PtSbTe (space group #198) | a Pourbaix diagram (r²SCAN+rVV10, with tabulated energies of ions and oxides) | largest driving force to decompose in water at pH 13 from −0.7 to 0.7 V 0.82 eV per atom
diantimony tritelluride (space group #12) | a Pourbaix diagram (r²SCAN+rVV10, with tabulated energies of ions and oxides) | largest driving force to decompose in water at pH 13 from −0.7 to 0.7 V 1.67 eV per atom